ordered Ba0.5Sr0.5RuO3 (space group Imm2) (+3% uniaxial strain along [010]) was studied in GGA-PBEsol, where its electronic DOS in a window of about ±0.2 eV centered on the Fermi energy equals 0.544 states/eV per atom, its spin polarisation in the vicinity of the Fermi level equals -12.42 %, its highest spin magnetic moment among all atomic sites equals 1.113 Bohr magnetons, its strain energy equals 7.964 meV atom⁻¹ and its tension-positive uniaxial stress equals 6.473 GPa.

Within PBE+D3(BJ), ordered Ta0.5Nb0.5STe (space group P-6m2) (-1.5% biaxial strain in the (0001) plane) is found to have an electronic DOS in a window of about ±0.2 eV centered on the Fermi energy of 0.932 states/eV per atom, a strain energy of 5.850 meV atom⁻¹ and a mean in-plane stress (negative in compression) of -2.419 GPa.

Ti2SiN (space group R-3m) (+2.25% biaxial strain in the (11-20) plane, other dimensions held) was studied in GGA-PBE, where its electronic DOS in a window of about ±0.2 eV centered on the Fermi energy equals 0.699 states/eV per atom, its ⟨vF⟩ equals 3.827 10⁵ m/s, its strain energy equals 14.90 meV atom⁻¹ and its mean in-plane stress (negative in compression) equals 8.035 GPa.

Within DFT-LDA, CeTi2Ga2Sb (space group P4mm) (at 2 GPa) is found to have an electronic DOS in a window of about ±0.2 eV centered on the Fermi energy of 1.859 states/eV per atom, a spin polarisation in the vicinity of the Fermi level of 46.80 % and a highest spin magnetic moment among all atomic sites of 0.588 Bohr magnetons.

Within GGA-PBE, Ni2InSb (space group Pmn21) (-1.5% uniaxial strain along [010]) is found to have an electronic DOS in a window of about ±0.2 eV centered on the Fermi energy of 0.367 states/eV per atom.

Within r²SCAN+D3(BJ), WReSe3Te (space group P3m1) (at 6 GPa) is found to have an electronic DOS in a window of about ±0.2 eV centered on the Fermi energy of 0.508 states/eV per atom.

Within r²SCAN, AuO2 (space group Fm-3m) is found to have an electronic DOS in a window of about ±0.2 eV centered on the Fermi energy of 0.780 states/eV per atom and a ⟨vF⟩ of 3.438 10⁵ m/s.

MoFe (space group P4/mmm) was studied in DFT-LDA, where its electronic DOS in a window of about ±0.2 eV centered on the Fermi energy equals 0.940 states/eV per atom, its spin polarisation in the vicinity of the Fermi level equals 1.65 % and its highest spin magnetic moment among all atomic sites equals 2.473 Bohr magnetons.

Li2AgPb (space group F-43m) was studied in DFT-LDA, where its electronic DOS in a window of about ±0.2 eV centered on the Fermi energy equals 0.267 states/eV per atom and its ⟨vF⟩ equals 10.10 10⁵ m/s.

Within r²SCAN, L10 iron palladium (at 1.5 GPa) is found to have an electronic DOS in a window of about ±0.2 eV centered on the Fermi energy of 0.610 states/eV per atom, a ⟨vF⟩ of 5.106 10⁵ m/s, a spin polarisation in the vicinity of the Fermi level of -59.54 % and a highest spin magnetic moment among all atomic sites of 3.264 Bohr magnetons. As measured, FePd (P4/mmm) at ambient pressure has an ordered moment of 3.01 μB (for Fe, extrapolated from room temperature to 0 K, by neutron diffraction).

Within r²SCAN+D3(BJ), AuInSSe (space group P3m1) (remark: doubtful: the k-mesh, or the interpolation on it, may be too coarse) is found to have an electronic DOS in a window of about ±0.2 eV centered on the Fermi energy of 0.204 states/eV per atom.

Within GGA-PBEsol, ZrPtNi2Si4 (space group Pm) (+3% shear strain between [010] and [001]) is found to have an electronic DOS in a window of about ±0.2 eV centered on the Fermi energy of 0.394 states/eV per atom, a strain energy of 2.514 meV atom⁻¹ and a shearing stress of 1.837 GPa.